Computed values

Within WC, Pb₅C₃Ge₂ [R3m, #160] (2.5 GPa) is found to have a calculated band gap of 0.00 eV.
Within GGA-PBE, Ti₃Nb₂Al₃ [P6₃/mcm, #193] is found to have a calculated band gap of 0.00 eV.
3C-SiC [F-43m] (+3.6% shear strain between [001] and [110]) was studied in r²SCAN, where its calculated band gap equals 1.50 eV. Experimentally, unstrained SiC (3C, F-43m) has a band gap of 2.2 eV (298 K).
Within GGA-PBEsol, MnTa₂W₂Cr [C2/m, #12] is found to have a calculated band gap of 0.00 eV.
Within HSE, SnMgSSe [Pmm2, #25] is found to have a calculated band gap of 0.00 eV.
chalcopyrite cadmium germanium arsenide [I4̄2d, #122] (-0.75% (001) biaxial strain) was studied in HSE, where its calculated band gap equals 0.33 eV. When unstrained CdGeAs2 (I-42d) is measured, the band gap is 0.57 eV.
Within HSE, chromium dibromide [P1̄, #2] is found to have a calculated band gap of 2.91 eV.
Li₂AuCl₃ [P3̄m1, #164] was studied in GGA-PBEsol, where its calculated band gap equals 1.37 eV.
Within GGA-PBE, PZT 50/50 [P4/mmm, #123] is found to have a calculated band gap of 1.71 eV.
lithium hydroxide [P4/nmm, #129] (-1% (001) biaxial strain) was studied in HSE06@PBE, where its calculated band gap equals 6.28 eV.
Within GGA-PBEsol, Ga5InN6 [P3m1] (+0.5% biaxial strain in the (0001) plane) is found to have a calculated band gap of 0.79 eV.
TiCoNiSi₆ [P3m1, #156] (+1% [112̄0] uniaxial strain) was studied in DFT-LDA, where its calculated band gap equals 0.00 eV.
Within GW (G0W0 from LDA), rock-salt barium sulphide (+2% uniaxial deformation along [110], cell otherwise fixed) is found to have a calculated band gap of 3.51 eV. In the lab, unstrained BaS (Fm-3m) shows a band gap of 3.78 eV.
Within HSE06@PBE, YLuO₃ [R3̄c, #167] is found to have a calculated band gap of 5.38 eV.
Within SCAN, HfSiO4 [I41/amd] (+1.5% shear strain between [110] and [001]) is found to have a calculated band gap of 5.96 eV. Experimentally, unstrained HfSiO4 (amorphous) has a band gap of 6.0 eV.
rubidium cadmium trifluoride [Pm3̄m, #221] (fixed CsCdF₃ cell) was studied in PBE+D4, where its calculated band gap equals 3.10 eV.
zinc-blende GeC [F-43m] was studied in DFT-LDA, where its calculated band gap equals 1.58 eV.
Zn₂SSe [P3m1, #156] (+2% (0001) biaxial strain) was studied in PBE0@PBE, where its calculated band gap equals 3.00 eV.
Within PBE0@PBE, HfSnGe₂O₈ [I4̄m2, #119] is found to have a calculated band gap of 4.52 eV.
MgSnO3 [Pm-3m] was studied in HSE06@PBE, where its calculated band gap equals 2.36 eV. As measured, MgSnO3 (phase not stated) has an optical gap of 3.38 eV (film, direct allowed, spray-deposited from 1:1 Mg:Sn solution, annealed at 500 C, Tauc plot).
Within PBE0@PBE, SrPbHf₂O₆ [Pmm2, #25] (+3% (001) biaxial strain) is found to have a calculated band gap of 5.11 eV.
Ga₂In₃N₄As [Imm2, #44] was studied in DFT-LDA, where its calculated band gap equals 0.00 eV.
A two-dimensional structure of WMoSe₃Te (-0.75% uniaxial strain along the shortest lattice vector) was studied in HSE06@PBE, where its calculated band gap equals 1.88 eV.
HfSSe [P3m1, #156] was studied in r²SCAN, where its calculated band gap equals 0.86 eV.
In₄PSb₃ [P3m1, #156] (+0.8% (0001) biaxial strain) was studied in GGA-PBEsol, where its calculated band gap equals 0.00 eV.
Within GGA-PBEsol, MnNbGa₂ [Pmn2₁, #31] (remark: not the ground state) is found to have a calculated band gap of 0.00 eV.
SbAs₇ [Pm, #6] ((100)-plane biaxial strain: +1.5%, cell clamped out of plane) was studied in PBE+D3, where its calculated band gap equals 0.00 eV.
Within GGA-PBEsol, Si₂VMo₂N₅ [R3m, #160] is found to have a calculated band gap of 0.00 eV.
AlSe [C2/m] was studied in GW (G0W0 from LDA), where its calculated band gap equals 2.18 eV.
Within HSE, MgZnSiGeO₆ [R3, #146] (-3% (0001) biaxial strain) is found to have a calculated band gap of 5.72 eV.
WNbS₂Te₂ [P6̄m2, #187] was studied in DFT-LDA, where its calculated band gap equals 0.00 eV.
ZnP4 [P41212] (+2.4% uniaxial strain along [100], other dimensions held) was studied in PBE0@PBE, where its calculated band gap equals 2.05 eV.